Calculated properties

When MnIrGa$_2$ (space group P4/mmm) (-1% strain applied along the [100] axis) is calculated with GGA-PBEsol, the theoretical band gap E$_g$ is 0.00 eV.
When TaSbO$_5$ (space group Pm) (+2.4% strain applied along the [010] axis) is calculated with HSE06@PBE, the theoretical band gap E$_g$ is 2.35 eV.
When Ge$_2$CO$_2$ (space group I-4m2) (biaxial ε$_∥$ = -0.8%, (001) plane) is calculated with HSE06@PBE, the theoretical band gap E$_g$ is 2.80 eV.
We ran GGA-PBE on Mg2TiSiO6 (space group R3) (-2.4% uniaxial strain along [0001]) and found that its theoretical band gap E$_g$ is 3.40 eV.
When FeNbS4 (space group P-6m2) is calculated with vdW-DF2, the theoretical band gap E$_g$ is 0.00 eV.
When LaScAl$_2$O$_6$ (space group P4/mmm) is calculated with PBE0, the theoretical band gap E$_g$ is 4.12 eV.
We ran HSEsol on beta-gallium(II) selenide (space group P6$_3$/mmc) (biaxial ε$_∥$ = +1.6%, (0001) plane) and found that its theoretical band gap E$_g$ is 1.24 eV. Experiment gives unstrained GaSe (P63/mmc) a band gap of 1.94 eV (photoconductivity onset).
When Al2Ga6Te3Se3S2 (space group Pm) (at 1.5 GPa) is calculated with PBEsol+D3(BJ), the theoretical band gap E$_g$ is 0.66 eV.
When Si$_5$Ge$_3$ (space group P-43m) (biaxial ε$_∥$ = -1.2%, (111) plane) is calculated with PBE0@PBE, the theoretical band gap E$_g$ is 1.56 eV.
When GeSi$_2$N$_4$ (space group Cc) (-3% strain applied along the [001] axis) is calculated with GLLB-SC, the theoretical band gap E$_g$ is 5.18 eV.
We ran r²SCAN on Ru$_2$PtAg (space group P3m1) (at 4 GPa) and found that its theoretical band gap E$_g$ is 0.00 eV.
When Al2AsSb (space group P-4m2) (+2% uniaxial strain along [110], other dimensions held) is calculated with GW (G0W0@PBE), the theoretical band gap E$_g$ is 1.13 eV.
We ran optB86b-vdW on Al$_4$B$_4$N$_7$P (space group Pm) and found that its theoretical band gap E$_g$ is 0.30 eV.
We ran GW (G0W0@PBE) on Tl3AsSe3 (space group R3m) and found that its theoretical band gap E$_g$ is 1.24 eV. Experiment gives it a band gap of 1.3 eV.
We ran PBEsol+D3(BJ) on indium gallium zinc oxide (InGaZnO$_4$) (space group R3m) (biaxial ε$_∥$ = +1.5%, (0001) plane) and found that its theoretical band gap E$_g$ is 1.03 eV. In experiments on unstrained InGaZnO4 (R-3m), the band gap is 3.27 eV (powder, optical gap).
We ran GGA-PBE on CaMoO$_3$ (space group Pm-3m) (at 20 GPa) and found that its theoretical band gap E$_g$ is 0.00 eV.
When Ba$_3$ZrTi$_2$O$_9$ (space group P4/mmm) (biaxial ε$_∥$ = -3.6%, (001) plane) is calculated with PBEsol0, the theoretical band gap E$_g$ is 4.05 eV.
When Mn$_2$SiGe (space group P2$_1$) (shear strain of +3.38% between the [100] and [010] directions) is calculated with r²SCAN, the theoretical band gap E$_g$ is 0.00 eV.
We ran TPSS on ScAl$_3$N$_4$ (space group P3m1) (at 4 GPa) and found that its theoretical band gap E$_g$ is 3.14 eV.
We ran HSE on ScSbSeTe$_2$ (space group P2$_1$/m) (biaxial ε$_∥$ = -4.5%, (001) plane) (remark: doubtful: the k-points may have missed a band edge, or a crossing of bands) and found that its theoretical band gap E$_g$ is 1.29 eV.
When Ti$_3$PtSi$_4$ (space group Pm) is calculated with GGA-PBEsol, the theoretical band gap E$_g$ is 0.00 eV.
When double perovskite Cs$_2$AgInF$_6$ is calculated with HSE06@PBE, the theoretical band gap E$_g$ is 4.07 eV.
When rock-salt lead sulphide (space group Fm-3m) is calculated with HSE, the theoretical band gap E$_g$ is 0.63 eV. In the lab, PbS (Fm-3m) shows a band gap of 0.4 eV (galena).
We ran GGA-PBE on RhCo$_2$ (space group P-6m2) (-1% strain applied along the [0001] axis) and found that its theoretical band gap E$_g$ is 0.00 eV.
When manganese(II) telluride (MnTe) (space group I-4m2) (at 6 GPa) is calculated with GGA-PBEsol (remark: doubtful), the theoretical band gap E$_g$ is 0.66 eV. Measurements on MnTe (NiAs type, P63/mmc) at ambient pressure find a band gap of 1.3 eV.
When SnSi$_3$O$_8$ (space group Cmmm) (shear strain of +1.12% between the [010] and [001] directions) is calculated with HSE06@PBE, the theoretical band gap E$_g$ is 5.50 eV.
We ran GGA-PBEsol on a 2D slab of ZnSc$_2$S$_4$ and found that its theoretical band gap E$_g$ is 0.00 eV.
When La$_3$TaO$_7$ (space group Cmmm) (biaxial ε$_∥$ = -1%, (001) plane) is calculated with HSE06@PBE, the theoretical band gap E$_g$ is 5.26 eV. Measurements on unstrained La3TaO7 (orthorhombic weberite, Cmcm) find a band gap of 4.6 eV.
We ran GGA-PBEsol on cubic lead hafnium oxide and found that its theoretical band gap E$_g$ is 2.31 eV. When PbHfO3 (perovskite, Pbam) is measured, the band gap is 3.4 eV (optical measurement).
We ran GFN1-xTB (tight binding) on SnSi$_3$Ge$_4$ (space group R3m) (biaxial ε$_∥$ = -2.25%, (0001) plane) and found that its theoretical band gap E$_g$ is 0.00 eV.
We ran PBE0@PBE on HfSnSi$_2$O$_8$ (space group I-4m2) (biaxial ε$_∥$ = -1%, (001) plane) and found that its theoretical band gap E$_g$ is 5.66 eV.
When GeSiO$_4$ (space group I4$_1$/amd) is calculated with HSE, the theoretical band gap E$_g$ is 4.09 eV.